Calculations on a sheet of CdPb5O6 with HSE06 (remark: doubtful) yield an ionization energy of 5.1 eV.

With r²SCAN, we obtain for V$_{3}$YNaO$_{8}$ (space group P3m1) a magnetic moment of 0.2 μB per atom.

As measured, unstrained AlAgS2 (I-42d) has a band gap of 3.13 eV (single crystal, room-temperature gap). Calculations on AlAgS$_{2}$ (space group P3m1) (-0.5% [11$\bar{2}$0] uniaxial strain) with B3PW91 yield a theoretical smallest direct gap of 3.199 eV.

With r²SCAN, we obtain for Zn$_{2}$BeTe$_{2}$Se (space group Cm) a volume of 25 Å³ per atom.